DFT results

monoclinic As2S3 [C2/m, #12] by SevenNet-0+D3(BJ) (machine-learned potential) → average volume per atom 21.2 Å3/atom [expt.: As2S3 (P21/c): volume 23.14 Å³/atom (diffraction)]
Zr2Ti3MoC6 [P4/mmm] by PET-MAD-S 1.6 (machine-learned potential) → formation enthalpy -0.81 eV/atom
VRuCo2 [P4/mmm] by HSE06 hybrid DFT (remark: without LO-TO splitting) → highest optical phonon frequency at Γ 271 cm-1
trigonal BaSc3Al8 intermetallic [P3m1, #156] by SCAN → computed energy band gap 0.00 eV
orthorhombic Ta3W2Mo intermetallic [Cmm2, #35] by r2SCAN+rVV10 → computed energy band gap 0.00 eV
triclinic NaS (sodium sulfide) [P-1, #2], on the lattice of NaSe by HSE06 hybrid DFT → computed energy band gap 2.78 eV
cubic TaRu2Ti intermetallic [Fm-3m, #225] by DFT (PBEsol) → formation enthalpy -0.53 eV/atom
tetragonal Pd8TeS [P-4, #81], -2.4% biaxial strain in the (001) plane by DFT-LDA → density of states within about 0.2 eV of the Fermi energy 0.475 states/eV per atom
tetragonal TaCu5 intermetallic [P4/mmm, #123] by r2SCAN+SOC → formation enthalpy 0.07 eV/atom
BeZnSeTe [Pmm2], +3.6% uniaxial strain along [001], other dimensions held by HSE06 hybrid DFT → computed E_g^dir 2.268 eV
triclinic GaTeI [P-1, #2] by HSE06+D3(BJ) → computed energy band gap 1.53 eV
hexagonal NiPdP (nickel palladium phosphide) [P-62m, #189] by r2SCAN+rVV10 → average volume per atom 12.8 Å3/atom